At the SCAN level, MoGeSi [No. 43] (remark: doubtful: it includes the strain energy of another functional's geometry) shows an energy of formation of -0.18 eV/atom.
According to PBEsol, purple plague (AuAl2) [No. 225] has an electron-phonon coupling constant λ of 0.331 and an electrons' mean free path at 300 K of 18.60 nm.
According to LDA, elpasolite cesium silver antimony chloride has a mean electron mass of 0.34 m_e.
According to LDA, A15 V3Ir [Pm-3n] has a lowest optical phonon at the zone centre (negative if imaginary) of 135.2 cm⁻¹.
According to PBEsol, osmium diselenide [No. 205] (remark: without LO-TO splitting) has a top optical phonon of 276 cm-1.
At the PET-OMat-S (machine-learned potential) level, Na2ZnGe [No. 216] shows a volume of 19.9 Å³/atom. Measurements on Na2ZnGe (Cmcm) find a volume of 23.45 Å³/atom (167 K, diffraction).
According to PBEsol, rock-salt magnesium oxide (shear strain of +6.75% between the [001] and [110] directions) has a mean distance to the nearest neighbour of 2.109 Å, a shortest distance from O to its first shell of neighbours of 2.109 Å and a longest distance from O to its first shell of neighbours of 2.109 Å.
At the GW (G0W0 from PBE) level, MgZnSe2 [No. 156] shows a calculated band gap of 2.90 eV.
At the r²SCAN level, α-tungsten carbide (+2.4% [0001] uniaxial strain) shows a density of states within about 0.2 eV of the Fermi level of 0.116 states/eV per atom, an energy relative to the unstrained cell of 16.66 meV/atom and a uniaxial stress, positive in tension of 21.11 GPa.
According to SevenNet-0 (machine-learned potential), ScYN2 [No. 129] has a volume of 13.3 Å³/atom.
At the LDA level, Pb4Te3S [No. 221] (remark: doubtful: the cell and its end members may not have kept one structure) shows an energy of mixing from PbTe and PbS in the Fm-3m structure of 59.97 meV/atom.
At the PBEsol level, TiCuAl [F-43m] shows a volume of 15.8 Å³/atom.